{"compound": "ZnIn2Se4", "space_group": "R3m", "method": "HSEsol", "computed smallest direct gap [eV]": 0.695, "experiment": "ZnIn2Se4 (alloy, I-42m): smallest direct gap 1.82 eV"}